MACE-MPA-0 (machine-learned potential) gives MoTiSiC3 (P3m1) a volume of 12 Å³ per atom. HSE gives Ti2CSi (P63/mmc) a volume of 13 Å³ per atom. optB88-vdW predicts that LuAlBr6 (C2) has a volume of 30 Å³ per atom. r²SCAN predicts that ZnMoO4 (P2/c) has a volume of 11 Å³ per atom. In the lab, ZnMoO4 (P-1) shows a volume of 14.27 Å³/atom (diffraction). GGA-PBEsol gives GaIn2As2Sb (I-4m2) a volume of 28 Å³ per atom. optB88-vdW gives TiSn2Se6 (C2/m) a volume of 26 Å³ per atom. HSE predicts that GaAsSSe3 (P1) has a volume of 28 Å³ per atom. LAK gives MoRuAg (I4mm) a volume of 17 Å³ per atom. r²SCAN predicts that Ga7N3As4 (R3) has a volume of 17 Å³ per atom. HSE predicts that RaAlInTe4 (I222) has a volume of 39 Å³ per atom. GGA-PBEsol gives Ba5P4 (Cmce) (+3% biaxial strain in the (001) plane) a volume of 33 Å³ per atom. When unstrained Ba5P4 (Pnma) is measured, the volume is 32.10 Å³/atom (diffraction). HSE gives rhodium aluminide (RhAl) (P2/m) a volume of 14 Å³ per atom. PET-OMAD-S (machine-learned potential) predicts that RbAgS (P63/mmc) has a volume of 26 Å³ per atom. PET-MAD-S 1.6 (machine-learned potential) gives Rb2ZrI6 (Fm-3m) a volume of 44 Å³ per atom. r²SCAN gives CsRbCaBrI3 (Imm2) a volume of 47 Å³ per atom. MS-B86bl gives rock-salt vanadium(IV) carbide a volume of 9 Å³ per atom. In the lab, it shows a volume of 9.14 Å³/atom (diffraction). GGA-PBEsol predicts that La2BiO3 (C2/m) has a volume of 22 Å³ per atom. AM05 gives NbAl3 (Pm-3m) a volume of 16 Å³ per atom. GGA-PBEsol predicts that La2TeSeH2 (P-6m2) has a volume of 20 Å³ per atom. GGA-PBEsol gives post-aragonite strontium carbonate a volume of 11 Å³ per atom. As measured, SrCO3 (Pnma) has a volume of 12.95 Å³/atom (diffraction). r²SCAN-L predicts that Zr3In (Pm-3n) has a volume of 23 Å³ per atom. Measurements on Zr3In (Pm-3m) find a volume of 22.18 Å³/atom (diffraction). AM05 predicts that LiYTe2 (P-3m1) has a volume of 28 Å³ per atom. r²SCAN+rVV10 predicts that zinc-blende nickel mononitride has a volume of 10 Å³ per atom. HSE predicts that Zr3Ti3Ge2Si (P-62m) has a volume of 18 Å³ per atom.